First-principles data

At the GGA-PBEsol level, GeSiCSn (P3m1) shows a density of states within about 0.2 eV of the Fermi level of 0.075 states/eV per atom.
At the GGA-PBE level, NaCl-type yttrium monotelluride shows a density of states within about 0.2 eV of the Fermi level of 0.605 states/eV per atom, a mean Fermi velocity of 7.558 10⁵ m/s, a shear modulus (Hill average) of 21.88 GPa, a Young's modulus (Hill average) of 58.78 GPa, an elastic constant C11 of 156.0 GPa and an elastic constant C12 of 15.61 GPa.
According to GGA-PBEsol, V3Au (Pm-3n) (on the lattice of V3Co) has a density of states within about 0.2 eV of the Fermi level of 1.532 states/eV per atom and a largest spin moment on one atom of 0.000 μB.
At the GGA-PBE level, palladium (Fm-3m) shows a density of states within about 0.2 eV of the Fermi level of 2.246 states/eV per atom, a mean Fermi velocity of 2.769 10⁵ m/s, a shear modulus (Hill average) of 47.23 GPa, a Young's modulus (Hill average) of 129.5 GPa, an elastic constant C11 of 202.7 GPa and an elastic constant C12 of 150.0 GPa. When Pd (Fm-3m) is measured, the shear modulus is 43 GPa (polycrystal, coarse-grained, fully dense), the Young's modulus is 112 GPa (fcc, 298 K), the C11 is 234.1 GPa (0 K, low-temperature limit) and the C12 is 176 GPa (single crystal, 300 K).
At the revPBE level, MnNiAsBr (P3m1) shows a density of states within about 0.2 eV of the Fermi level of 0.486 states/eV per atom, a mean Fermi velocity of 2.782 10⁵ m/s, a spin polarisation near the Fermi level of 60.74 % and a largest spin moment on one atom of 3.359 μB.
At the WC level, SnCdGe2As4 (Cm) shows a density of states within about 0.2 eV of the Fermi level of 0.315 states/eV per atom.
According to GGA-PBEsol, B2 nickel monoaluminide (Pm-3m) has a density of states within about 0.2 eV of the Fermi level of 0.409 states/eV per atom, a mean Fermi velocity of 7.209 10⁵ m/s, a Drude plasma energy (mean over directions) of 7.277 eV and a resistivity times mean free path, ρλ (mean over directions) of 7.194 10⁻¹⁶ Ω m².
At the PBE+SOC level, AlZr (P-6m2) shows a density of states within about 0.2 eV of the Fermi level of 1.167 states/eV per atom.
At the GGA-PBEsol level, Tl2MnCoBr6 (P-3m1) (+0.75% biaxial strain in the (0001) plane) shows a density of states within about 0.2 eV of the Fermi level of 0.741 states/eV per atom, a spin polarisation near the Fermi level of -67.47 % and a largest spin moment on one atom of 4.316 μB.
According to GGA-PBEsol, ZnGeTe2 (P4/mmm) (on the lattice of ZnCdTe2) has a density of states within about 0.2 eV of the Fermi level of 0.259 states/eV per atom and a mean Fermi velocity of 5.915 10⁵ m/s.
At the revPBE level, GeScInSe4 (I-4m2) (+2% biaxial strain in the (001) plane) shows a density of states within about 0.2 eV of the Fermi level of 0.283 states/eV per atom, an energy relative to the unstrained cell of 6.897 meV/atom and a mean in-plane stress, positive in tension of 2.041 GPa.
At the GGA-PBEsol level, ordered Hf0.25Ti0.75N (Pm-3m) (on the lattice of HfCr3N4) shows a density of states within about 0.2 eV of the Fermi level of 0.387 states/eV per atom.
According to DFT-LDA, InBAs2 (R3m) has a density of states within about 0.2 eV of the Fermi level of 0.093 states/eV per atom.
At the vdW-DF-C09 level, TaMnB2 (Amm2) (+0.75% biaxial strain in the (010) plane) shows a density of states within about 0.2 eV of the Fermi level of 0.554 states/eV per atom, a mean Fermi velocity of 3.041 10⁵ m/s, a spin polarisation near the Fermi level of 35.48 % and a largest spin moment on one atom of 1.644 μB.
At the GGA-PBEsol level, ReMoO6 (P4/mmm) (+2% uniaxial strain along [100]) shows a density of states within about 0.2 eV of the Fermi level of 0.160 states/eV per atom and a uniaxial stress, positive in tension of 11.17 GPa.
At the GGA-PBEsol level, CsCl-type cobalt monosilicide shows a density of states within about 0.2 eV of the Fermi level of 0.884 states/eV per atom, a mean Fermi velocity of 2.430 10⁵ m/s, a spin polarisation near the Fermi level of -54.38 % and a largest spin moment on one atom of 0.494 μB.
According to GGA-PBEsol, AuBiO2 (P4mm) (remark: doubtful) has a density of states within about 0.2 eV of the Fermi level of 0.185 states/eV per atom.
At the DFT-LDA level, Cu2NbN2Br (P-6m2) (+3% biaxial strain in the (10-10) plane) shows a density of states within about 0.2 eV of the Fermi level of 0.732 states/eV per atom, an energy relative to the unstrained cell of 19.61 meV/atom and a mean in-plane stress, positive in tension of 7.914 GPa.
According to GGA-PBEsol, Cs2LiAsI6 (P4/mmm) (+3% biaxial strain in the (001) plane, other dimensions held) has a density of states within about 0.2 eV of the Fermi level of 0.392 states/eV per atom, an energy relative to the unstrained cell of 9.193 meV/atom and a mean in-plane stress, positive in tension of 1.203 GPa.
According to r²SCAN, Mo2Ru2CN3 (P3m1) has a density of states within about 0.2 eV of the Fermi level of 0.794 states/eV per atom.
According to GGA-PBEsol, MnFePd3Ni3 (Amm2) (-1.5% biaxial strain in the (001) plane) has a density of states within about 0.2 eV of the Fermi level of 0.672 states/eV per atom, a spin polarisation near the Fermi level of -41.46 %, a largest spin moment on one atom of 3.488 μB, an energy relative to the unstrained cell of 5.316 meV/atom and a mean in-plane stress, positive in tension of -4.271 GPa.
According to RPBE, Ba2RuNbO6 (P4/mmm) has a density of states within about 0.2 eV of the Fermi level of 0.253 states/eV per atom, a spin polarisation near the Fermi level of -44.78 % and a largest spin moment on one atom of 0.749 μB.
At the PBE+D3(BJ) level, Ga2SeTe2 (R-3m) shows a density of states within about 0.2 eV of the Fermi level of 0.392 states/eV per atom.
At the r²SCAN+rVV10 level, Si4C3Ge (P3m1) shows a density of states within about 0.2 eV of the Fermi level of 0.196 states/eV per atom.